Computed values

| compound | space group | case | method | remark | result | measured |
|---|---|---|---|---|---|---|
| CrNb3S6 | P6_322 | - | r2SCAN meta-GGA | - | formation enthalpy -1.32 eV/atom | - |
| Ca2Al2O5 | Fmmm | interstitial H | r2SCAN with HSE06 band edges | - | transition level (+/−) above Ev 2.92 eV; transition level (+/−) below Ec 2.23 eV | - |
| MgAuGa | P-62m | (11-20) surface, ending in 2 Ga over 3 Au and, on the other side, ending in Ga over 2 Mg | r2SCAN meta-GGA | - | average surface formation energy 1.09 J m⁻²; average isotropic surface stress (positive = tensile) 0.6 N/m | - |
| ordered ZnSn0.5Si0.5P2 | I-4 | substitutional vanadium impurity at the tin site, in the growth that favours it most | r2SCAN with HSE06 band edges | - | defect formation enthalpy with the Fermi energy at midgap 1.24 eV | - |
| scheelite SrWO4 | I41/a | interstitial H, in the growth that favours it most | r2SCAN with HSE06 band edges | - | defect formation enthalpy with the Fermi energy at midgap 1.18 eV | - |
| CoSnO3 | R3c | (11-20) surface, ending in O over O and O | r2SCAN+U | - | O surface-atom displacement along the outward normal, referenced to the slab center -0.02 angstrom | - |
| nickel thiophosphate (011) | C2/m | top layer S, then S, NiP and S, from the bulk band edges | HSE06 hybrid DFT | - | VBM depth below vacuum 6.80 eV | NiPS3 (C2/m): ionisation energy 6.2 eV (UV photoelectron spectroscopy) |
| BaMgH4 | Cmcm | (100) surface, ending in BaMgH4 over BaMgH4, from the bulk band edges | HSE06 hybrid DFT | - | VBM depth below vacuum 3.87 eV | - |
| 4H-silicon carbide | - | As_Si-P_Si complex | HSE06 hybrid DFT | - | M_tot (q = +2) 0 Bohr magnetons; M_tot (q = 0) 0 Bohr magnetons | - |
| indium gallium zinc oxide | R3m | Zr_Ga | HSE06 hybrid DFT | further charges may be stable | donor level (+/0) above Ev 3.00 eV; donor level (+/0) below Ec 0.03 eV | - |
| InNbO4 | P2/c | In vacancy | HSE06 hybrid DFT | further charges may be stable | double donor level (2+/+) above Ev 1.46 eV; double donor level (2+/+) below Ec 3.41 eV; transition level (+/3−) above Ev 1.69 eV; transition level (+/3−) below Ec 3.19 eV | - |
| orthorhombic silicon diarsenide (010) | - | top layer As, then 2 As, from the bulk band edges | HSE06 hybrid DFT | - | CBM depth below vacuum 3.78 eV | - |
| In3AsSe6 | P-1 | Sn_As | r2SCAN+rVV10 with HSE06 band edges | - | number of unpaired electrons (q = +1) 0.00; number of unpaired electrons (q = 0) 1; number of unpaired electrons (q = -1) 0.00 | - |
| Sr3Zr2O7 (100) | I4/mmm | top layer Sr3Zr2O7, then Sr3Zr2O7, from the bulk band edges | r2SCAN meta-GGA | - | CBM depth below vacuum 0.80 eV | - |
| zirconium trisulfide | P2_1/m | P_S, site 2e at 0.03 0.25 0.83 | r2SCAN+rVV10 with HSE06 band edges | - | emission bandwidth at room temperature for hole capture by a center of charge -1 0.30 eV | - |
| ordered CuGaSe0.5S1.5 | C2 | Se_S, site 4c at 0.25 0.24 0.25, in the growth that favours it most | r2SCAN with HSE06 band edges | - | E_form at the VBM (q = 0) 0.03 eV | - |
| tetragonal zirconium dioxide (100) | - | top layer ZrO2, then ZrO2, from the bulk band edges | r2SCAN meta-GGA | - | VBM depth below vacuum 5.98 eV | - |
| AsSe2 | C2 | neutral Se vacancy, site 4c at 0.09 0.37 0.57, Se-rich | r2SCAN+rVV10 | - | E_f 0.79 eV | - |
| (ScxAl1−x)2O3 (x = 0.9375) | Ia-3 | random alloy | r2SCAN meta-GGA | The cell didn't keep the structure that is given, since the atoms of one kind of site moved 0.12 Å together, so its values are those of a distorted form | formation enthalpy -3.81 eV/atom | - |
| Ba2Ge | Pnma | As_Ge | HSE06 hybrid DFT | further charges may be stable | donor level (+/0) above Ev 0.31 eV; donor level (+/0) below Ec 0.00 eV | - |
| corundum (aluminum oxide) | - | C_O-Cu_i complex | HSE06 hybrid DFT | the host may rearrange around C_O–Cu_i(+3); a level of C_O–Cu_i may be missing | metastable triple donor level (3+/2+) above Ev 2.42 eV; metastable triple donor level (3+/2+) below Ec 5.69 eV | - |
| zinc telluride | P6_3mc | Vac_Zn, site 2b at 1/3 2/3 0.12, in the growth that favours it most | r2SCAN+rVV10 with HSE06 band edges | further charges may be stable | E_form at the VBM (q = -1) 1.73 eV; E_form at the VBM (q = -2) 2.49 eV | - |
| cadmium cyanamide (11-20) | R-3m | top layer CdCN2, then CdCN2 | r2SCAN meta-GGA | - | energy of the lowest unoccupied surface state below the CBM 0.22 eV; isotropic part of the surface stress tensor (positive for tension) 0.6 N/m | - |
| ordered Mg0.25Zn0.75Se | I-42m | Se_Zn, site 2b at 0 0 0.5 | r2SCAN with HSE06 band edges | - | double donor level (2+/+) above Ev 0.31 eV; double donor level (2+/+) below Ec 2.37 eV; donor level (+/0) above Ev 0.73 eV; donor level (+/0) below Ec 1.95 eV; acceptor level (0/−) above Ev 1.85 eV; acceptor level (0/−) below Ec 0.82 eV | - |
| Sr2V0.25Mn0.75O4 | I4/mmm | random alloy | r2SCAN+U | - | mean nearest-neighbour V–O distance 1.89 angstrom; mean nearest-neighbour Mn–O distance 1.94 angstrom | - |
| monoclinic Ag4K2S3 | C2/m | terbium at the silver position, 4i, frac. coords. 0.48 0 0.87, growth conditions minimizing the defect's E_form | r2SCAN with HSE06 band edges | further charges may be stable | defect formation enthalpy with the Fermi energy at midgap 2.16 eV | - |
| Zr8CN2 | C2/m | (110) surface, ending in half a plane of C over Zr | r2SCAN meta-GGA | - | isotropic part of the surface stress tensor (positive for tension) 2.3 N/m | - |
| AlTe2 | C2/m | - | HSE06 hybrid DFT | - | theoretical single-layer band gap 1.34 eV | - |
| La3NiSi3 (011) | Imm2 | top layer La, then La, Si and Ni | r2SCAN meta-GGA | - | work function φ 2.49 eV | - |
| La5Si4 (001) | P4_12_12 | top layer half a plane of La, then Si | r2SCAN meta-GGA | - | work function φ 2.75 eV | - |
| wurtzite gallium(III) nitride | P6_3mc | Be_Ga-Vac_Ga complex | HSE06 hybrid DFT | Be_Ga–v_Ga(-4) may not be converged; Be_Ga–v_Ga can rearrange into a lower defect | M_tot (q = -4) 0 Bohr magnetons | - |
| Lu2Ge2O7 | P-1 | Lu vacancy, site 2i at 0.23 0.45 0.24 | r2SCAN with HSE06 band edges | further charges may be stable | number of unpaired electrons (q = -3) 0.00 | - |